First-principles data

tetragonal Al2SbAs (space group P-4m2), (2+2) SL / PET-OMAD-S (machine-learned potential) / formation enthalpy: -0.25 eV atom⁻¹
In4P2SbAs (space group P-4m2), 2 + 2 superlattice / PET-OMat-S (machine-learned potential) / formation enthalpy: -0.17 eV atom⁻¹
tetragonal Ag2Li4BiSb (space group P4/mmm), (1+1) SL / DFT-PBEsol (remark: doubtful: the cells may differ in a second way, such as a distortion that only some of them made, so their differences needn't come from the stated change) / formation enthalpy: -0.40 eV atom⁻¹
rhombohedral SnGe (space group R-3m) / PET-OMAD-S (machine-learned potential) / formation enthalpy: 0.10 eV atom⁻¹
trigonal MgCdZn2S4 (space group P3m1), (2+2) SL / DFT-PBEsol / formation enthalpy: -0.91 eV atom⁻¹
tetragonal SrLaPd4Ge4 (space group P4/mmm), (1+1) SL / DFT-PBE / formation enthalpy: -0.77 eV atom⁻¹
rhombohedral Sn2STe (space group R-3m) / SevenNet-0 (machine-learned potential) / formation enthalpy: -0.35 eV atom⁻¹
tetragonal Ba2Sb (space group I4/mmm) / WC (remark: doubtful: it includes the strain energy of another functional's geometry) / formation enthalpy: -0.89 eV atom⁻¹
trigonal BaSrMn2O6 (space group P-3m1), (2+2) SL / DFT (LDA) (remark: not the ground state; doubtful: it includes the strain energy of another functional's geometry) / formation enthalpy: -2.67 eV atom⁻¹
orthorhombic RbCuS2 (space group Cmcm) / PET-OMAD-S (machine-learned potential) / formation enthalpy: -0.56 eV atom⁻¹
trigonal YScIn (space group P3m1), (4+4) SL / AM05 (remark: doubtful: it includes the strain energy of another functional's geometry) / formation enthalpy: -0.39 eV atom⁻¹
full-Heusler TiCo2Sn / PET-OMat-S (machine-learned potential) / formation enthalpy: -0.38 eV atom⁻¹ [expt.: formation enthalpy = -154 kJ/mol (powder, 298 K, high-temperature direct synthesis calorimetry)]
WSTe, ultrathin sheet / DFT-r2SCAN (remark: doubtful: it includes the strain energy of another functional's geometry) / formation enthalpy: -0.40 eV atom⁻¹
ZrS2 (zirconium(IV) sulfide), ultrathin sheet / PET-OMat-S+D3(BJ) (machine-learned potential) / formation enthalpy: -1.57 eV atom⁻¹
HfSSe (space group P3m1) / revPBE (remark: doubtful: it includes the strain energy of another functional's geometry) / formation enthalpy: -1.37 eV atom⁻¹
trigonal HfZrNbN3 (space group P3m1) / DFT-PBEsol (remark: doubtful: it includes the strain energy of another functional's geometry) / formation enthalpy: -1.80 eV atom⁻¹
ZrSSe, ultrathin sheet / DFT-r2SCAN (remark: doubtful: it includes the strain energy of another functional's geometry) / formation enthalpy: -1.67 eV atom⁻¹
hexagonal Co3Ir (space group P63/mmc) / DFT-PBE / formation enthalpy: 0.01 eV atom⁻¹
VS2 (vanadium disulfide), ultrathin sheet / DFT (LDA) (remark: doubtful: it includes the strain energy of another functional's geometry) / formation enthalpy: -1.01 eV atom⁻¹
tetragonal AlInGaSb3 (space group P-4m2), (1+1) SL / MACE-MPA-0 (machine-learned potential) / formation enthalpy: -0.14 eV atom⁻¹
trigonal Cd2MgZnS2Se2 (space group P3m1), (1+1) SL / MACE-MPA-0 (machine-learned potential) / formation enthalpy: -0.83 eV atom⁻¹
triclinic ScGaAlBP4 (space group P1), (2+2) SL / DFT-PBE / formation enthalpy: -0.41 eV atom⁻¹
monoclinic HfZrCN (space group Pm), (2+2) SL / WC / formation enthalpy: -1.63 eV atom⁻¹
RuFe2 (space group Fmmm) / RPBE (remark: doubtful: it includes the strain energy of another functional's geometry) / formation enthalpy: 0.14 eV atom⁻¹